{"compound": "O6Pb2TaTi", "space_group": "P4/mmm", "method": "r²SCAN", "density [g/cm³]": 9.508, "mean distance to the nearest neighbour [Å]": 2.140, "lattice constant a [Å]": 4.004, "lattice constant c [Å]": 8.051, "mean distance from the Ta site to its 6 nearest neighbours [Å]": 1.999}
{"compound": "NNi8", "space_group": "Fm-3m", "system": "ferromagnetic configuration", "method": "RPA@PBEsol", "remark": "doubtful: it includes the strain energy of another functional's geometry", "formation energy [eV per atom]": 0.11}
{"compound": "CuS2Y", "space_group": "P3m1", "method": "optB86b-vdW", "hole mass (harmonic mean over directions) [m_e]": 0.556}
{"compound": "Bi2ITe", "space_group": "R-3m", "system": "-0.8% equibiaxial strain in (0001)", "method": "r2SCAN+D3(BJ)", "lattice constant a [Å]": 4.346, "lattice constant c [Å]": 55.83, "density [g/cm³]": 7.336, "mean distance to the nearest neighbour [Å]": 3.092, "shortest distance from I to its first shell of neighbours [Å]": 3.271, "longest distance from I to its first shell of neighbours [Å]": 3.271, "experiment": "unstrained Bi2ITe (R-3m): a = 4.38 Å (XRD)"}
{"compound": "Cu2GeMgTe4", "space_group": "Amm2", "method": "r²SCAN", "volume [Å³ per atom]": 28.7}
{"compound": "Li5Sc4Zr", "space_group": "P4/mmm", "method": "WC", "density of states within about 0.2 eV of the Fermi level [states/eV per atom]": 1.357}
{"compound": "Co3Ga2IrMn2", "space_group": "P-4m2", "method": "r²SCAN", "volume [Å³ per atom]": 12.2}
{"compound": "FeHfNi6", "space_group": "P4/mmm", "system": "ε_[001] = +1%, uniaxial", "method": "GGA-PBEsol", "density of states within about 0.2 eV of the Fermi level [states/eV per atom]": 0.567, "spin polarisation near the Fermi level [%]": -36.69, "largest spin moment on one atom [μB]": 3.030, "energy relative to the unstrained cell [meV/atom]": 0.567, "uniaxial stress, positive in tension [GPa]": 1.673}
{"compound": "Co3Pd5", "space_group": "P4/mmm", "method": "GGA-PBEsol", "magnetic moment [μB per atom]": 0.93}
{"compound": "Cl8K2Mg2Pd", "space_group": "C2/m", "method": "r2SCANh", "computed band gap [eV]": 3.10}
{"compound": "Nb4P5", "space_group": "I4/m", "system": "-1% biaxial strain in the (001) plane", "method": "PET-OMat-S (machine-learned potential)", "energy relative to the unstrained cell [meV/atom]": 2.773, "mean in-plane stress, positive in tension [GPa]": -2.686}
{"compound": "Pb5S2Se2Te", "space_group": "R3m", "method": "HSE", "computed band gap [eV]": 0.89}
{"compound": "NiRu7", "space_group": "Pmmm", "method": "HSE", "density of states within about 0.2 eV of the Fermi level [states/eV per atom]": 0.775}
{"compound": "C8MoSi5V2", "space_group": "R3m", "method": "r²SCAN", "formation energy [eV per atom]": -0.05}
{"compound": "ReSe3TeV", "space_group": "Pm", "method": "rev-vdW-DF2", "formation energy [eV per atom]": -0.45}
{"compound": "CoCu4In3", "space_group": "P3m1", "method": "r²SCAN", "density of states within about 0.2 eV of the Fermi level [states/eV per atom]": 0.440, "spin polarisation near the Fermi level [%]": -32.46, "largest spin moment on one atom [μB]": 2.037}
{"compound": "Cd3Te7Zn4", "space_group": "Cm", "method": "Stillinger-Weber (force field)", "volume [Å³ per atom]": 30.7}
{"compound": "PbTe2Zn", "space_group": "I-42d", "method": "r²SCAN", "electron effective mass [electron masses]": 0.43}
{"compound": "AlCo2GaHf2Ir2", "space_group": "P-4m2", "system": "-1.6% equibiaxial strain in (001)", "method": "MACE-MPA-0 (machine-learned potential)", "volume [Å³ per atom]": 14.8}
{"compound": "Na2Se4SiZn", "space_group": "I-42m", "method": "GGA-PBEsol", "volume [Å³ per atom]": 25.8}
{"compound": "Cd5Mg2Se7", "space_group": "R3m", "method": "r²SCAN", "formation energy [eV per atom]": -0.95}
{"compound": "BaCu2P2Sn", "space_group": "P-3m1", "method": "GGA-PBEsol", "volume [Å³ per atom]": 20.2}
{"compound": "Br6K2U", "space_group": "Fm-3m", "method": "r²SCAN", "formation energy [eV per atom]": -1.91}
{"compound": "LaAu2Li2", "space_group": "I4/mmm", "system": "+0.8% biaxial strain in the (001) plane", "method": "CHGNet 0.3.0 (machine-learned potential)", "remark": "doubtful: it relaxed to a cell whose proportions differ from the given one's by over 8%", "energy relative to the unstrained cell [meV/atom]": 0.506, "mean in-plane stress, positive in tension [GPa]": 0.485}
{"compound": "NbNi", "space_group": "Pmma", "method": "r²SCAN", "volume [Å³ per atom]": 14.0}
{"compound": "naphthalene (C10H8)", "method": "SevenNet-0+D3(BJ) (machine-learned potential)", "remark": "without LO-TO splitting", "highest zone-center phonon [cm⁻¹]": 3088}
{"compound": "Bi2GaPb", "space_group": "Fm-3m", "method": "AM05", "formation energy [eV per atom]": 0.11}
{"compound": "CeRuAsO", "space_group": "P4/nmm", "method": "MS1", "density of states within about 0.2 eV of the Fermi level [states/eV per atom]": 0.754, "spin polarisation near the Fermi level [%]": 74.15, "largest spin moment on one atom [μB]": 0.659}
{"compound": "1T-HfSe2", "space_group": "P-3m1", "system": "+3% uniaxial strain along [0001]", "method": "vdW-DF2", "volume [Å³ per atom]": 28.9}
{"compound": "Al5B2N8Y", "space_group": "P3m1", "method": "r2SCANh", "computed band gap [eV]": 2.76}
{"compound": "Cu2GeS3", "space_group": "Imm2", "method": "optB88-vdW", "density of states within about 0.2 eV of the Fermi level [states/eV per atom]": 0.090}
{"compound": "Co3MnPt2", "space_group": "C2/m", "method": "r²SCAN", "remark": "doubtful", "formation energy [eV per atom]": -0.18}